Simulation summary

## monoclinic Ag2 K1 O3 P1 S1 (No. 8), keeping the KNa₂PO₃S lattice
DFT-r2SCAN results
static relative permittivity: 10.2

## rhombohedral Ba1 Cl4 Sr1 (No. 166)
r2SCAN+D3(BJ)-ATM results
static relative permittivity: 7.2

## tetragonal Be1 Cd1 O2 (No. 122)
DFT-PBEsol results
static relative permittivity: 11.7

## K2MgZnAu2Se4 (C222)
r2SCAN+D3(BJ) results
static relative permittivity: 11.4

## hexagonal Ag1 Cs3 O1 (No. 194)
DFT-r2SCAN results
static relative permittivity: 10.0

## monoclinic Al2 S3 Se1 Zn1 (No. 8)
DFT-r2SCAN results
static relative permittivity: 7.9

## monoclinic As1 F1 Mg1 O4 Sr1 (No. 15)
DFT-PBEsol results
static relative permittivity: 10.1

## orthorhombic Be3 Cd1 Se2 Te2 (No. 42)
r2SCAN+D3(BJ)-ATM results
static relative permittivity: 9.2

## hexagonal Ba2 Br6 Sr1 (No. 189)
DFT-PBEsol results
static relative permittivity: 10.7

## monoclinic Ca3 O6 W1 (No. 14), under +0.75% shear between [100] and [010]
DFT-PBEsol results
static relative permittivity: 26.8
measured: unstrained Ca3 O6 W1 (P21/c): static permittivity 15.3 (polycrystal, microwave dielectric measurement)

## orthorhombic H3 Li1 Na1 Rb1 (No. 44)
DFT-r2SCAN results
static relative permittivity: 31.0

## tetragonal Cl1 O3 Sc1 Sr2 (No. 129)
DFT-PBEsol results
static relative permittivity: 35.7

## monoclinic F2 La1 Lu3 N2 Se2 (No. 8), -0.5% (010) biaxial strain
DFT-PBEsol results
static relative permittivity: 15.2

## orthorhombic Al6 As1 Sb5 (No. 25)
DFT-PBEsol results
remark: doubtful
static relative permittivity: 13.2

## rhombohedral Al1 O6 Sb2 Sc1 (No. 160), under +0.75% shear between [1-100] and [0001]
DFT-PBEsol results
static relative permittivity: 15.3

## CdGa₂O₄ spinel
DFT-r2SCAN results
static relative permittivity: 11.0

## monoclinic Cd1 S3 Zn2 (No. 9), pressure: 2 GPa
DFT-r2SCAN results
static relative permittivity: 8.5

## rhombohedral Al1 Bi1 F6 (No. 148), keeping the BiGaF₆ lattice
DFT-r2SCAN results
static relative permittivity: 8.7

## LiIrSe2 (P-3m1)
DFT-PBEsol results
remark: doubtful
static relative permittivity: 20.0

## alpha-PbO2-type GeO₂, (001) plane strained biaxially by +1.5%, remaining dimensions unchanged
DFT-r2SCAN results
static relative permittivity: 14.3
measured: unstrained GeO2 (phase not stated): static permittivity 7.44 (in the basal plane, 298 K, infrared)

## cubic perovskite CsYbCl3 (Pm-3m), +0.8% uniaxial strain along [110]
DFT-r2SCAN results
remark: doubtful
static relative permittivity: 9.9

## tetragonal Ag1 As1 N2 (No. 122)
DFT-r2SCAN results
remark: doubtful
static relative permittivity: 12.2

## monoclinic Sb1 Sc1 Se3 (No. 11)
DFT-PBEsol results
remark: doubtful
static relative permittivity: 40.6

## monoclinic Cs3 Cu2 P2 Rb1 (No. 6), -3.6% (100) biaxial strain
DFT-PBEsol results
remark: doubtful
static relative permittivity: 13.4

## tetragonal Cu1 Li1 Sc2 Te4 (No. 121)
DFT-PBEsol results
static relative permittivity: 10.3

## tetragonal Al1 Na1 Te2 (No. 115)
DFT-PBEsol results
remark: doubtful
static relative permittivity: 8.0

## tetragonal Bi1 La1 O4 (No. 88)
DFT-PBEsol results
remark: doubtful: two programs disagree under PBEsol
static relative permittivity: 67.5

## hexagonal K1 Li1 Te1 (No. 194)
DFT (LDA) results
static relative permittivity: 8.6

## monoclinic Mg2 O3 Zn1 (No. 9), -2.4% (001) biaxial strain
DFT-r2SCAN results
static relative permittivity: 6.2

## orthorhombic Ba1 I1 Se1 (No. 71)
DFT-PBEsol results
static relative permittivity: 7.5

## RbBrF2 (R-3m), -2.25% biaxial strain in the (0001) plane, other dimensions held
DFT-PBEsol results
static relative permittivity: 5.1

## CaNiF6 (R-3)
PBEsol+U results
static relative permittivity: 6.1